Computed values

r2SCAN+rVV10 gives SnGe3Si2N8 [Pm] (+4.5% shear strain between [001] and [010]) a computed smallest valence-to-conduction band gap at the same k-point of 2.696 eV.
SevenNet-l3i5 (machine-learned potential) predicts that TiHf2CN2 [P3m1] (remark: without LO-TO splitting) has a highest-frequency Γ mode without LO–TO splitting of 562 1/cm.
PET-MAD-S 1.6 (machine-learned potential) gives BeF2 [P6_222] a relative energy vs. the P3121 polymorph of 8.63 meV atom⁻¹.
PBEsol predicts that GaNaK2As2 [Ibam] (-2% equibiaxial strain in (001)) has a volume of 26.2 Å3/atom. In the lab, unstrained GaNaK2As2 (Ibam) shows a volume of 27.31 Å³/atom (diffraction).